## Mo5Si3 (P63/mcm), -2% uniaxial strain along [0001]
DFT-r2SCAN results
atomic volume: 14.3 A^3/atom
expt.: unstrained Mo5Si3 (I4/mcm): volume 14.17 Å³/atom (diffraction)